Computed values

- Ti2CuBe3 in R-3m: PBEsol volume 11.3 Å³/atom
- V5F12 in P2: r²SCAN+rVV10 volume 11.8 Å³/atom
- LiTi2Ni3Sb3 in I-4m2: PBE volume 17.5 Å³/atom
- LiMgSbO4 in Imma: r2SCAN volume 11.1 Å³/atom
- Hf2SiTe2 in R-3m: r2SCAN volume 26.0 Å³/atom
- Ba2YO3Cl in P4/nmm: r2SCAN volume 20.5 Å³/atom
- NaNbSe2 in P63/mmc: r2SCAN volume 20.4 Å³/atom; vs measured: volume = 20.10 Å³/atom (diffraction)
- Li2CrH4 in I4/mmm: r2SCAN volume 9.8 Å³/atom
- LiCaP in P63/mmc: r2SCAN volume 19.2 Å³/atom
- ordered CsI0.75Cl0.25 in P4/mmm: r2SCAN volume 45.5 Å³/atom
- MgPtCuIn in F-43m: r2SCAN volume 16.2 Å³/atom
- GdIrSi in Pnma: PBE volume 18.4 Å³/atom
- Rb2NaTaS4 in I-42m: r²SCAN+rVV10 volume 28.1 Å³/atom
- Cs2RbBiF6 in Fm-3m: r2SCAN volume 23.6 Å³/atom; vs measured: volume = 22.96 Å³/atom (diffraction)
- CdFeMo2O8 in P2: r2SCAN volume 11.6 Å³/atom
- zirconium(I) bromide (ZrBr) in C2/m: PBE volume 26.1 Å³/atom; vs measured: ZrBr (R-3m): volume = 24.86 Å³/atom (diffraction)